First-principles data

formula  space group  case  theory  remark  highest zone-center phonon [cm-1]  measured
AlAs2Ga3Sb2  No. 25  -  optPBE-vdW  without LO-TO splitting  332  -
pyrite-type GeN2  No. 205  -  r2SCAN  without LO-TO splitting  984  -
AsAuPb  No. 156  using the AuSnAs cell parameters  r2SCAN  without LO-TO splitting  166  -
Al3As5BGa  No. 160  -  HSE06  without LO-TO splitting  647  -
AlAu4Ca2GaMg2  No. 21  -  PET-OMat-S (machine-learned potential)  without LO-TO splitting  297  -
Ba4Se3Te  I4/mmm  -0.5% uniaxial strain along [110]  r2SCAN  without LO-TO splitting  132  -
zinc-blende Si0.5Ge0.5  -  +2.4% equibiaxial strain in (110)  GFN1-xTB (tight binding)  without LO-TO splitting  322  Si0.5Ge0.5 (diamond-type random alloy, Fd-3m): highest zone-centre phonon 490 cm⁻¹ (film, 300 K, Raman scattering)
ordered Ge0.25Si0.75C  No. 115  -1.5% strain applied along the [001] axis  r2SCAN  without LO-TO splitting  912  -
MgO (magnesia)  No. 160  -  PET-OMAD-S (machine-learned potential)  without LO-TO splitting  599  MgO (rocksalt, Fm-3m): highest zone-centre phonon 396 cm⁻¹ (single crystal, 300 K, infrared spectroscopic ellipsometry)
Al3Ru4W  No. 139  -2.25% [100] uniaxial strain, lateral dimensions fixed  r2SCAN  without LO-TO splitting  385  -
K2LiAs  R3m  -  PBEsol  without LO-TO splitting  278  -
VSe2 (vanadium diselenide)  No. 194  using the VS2 cell parameters  HSE06+D3(BJ)  without LO-TO splitting  418  -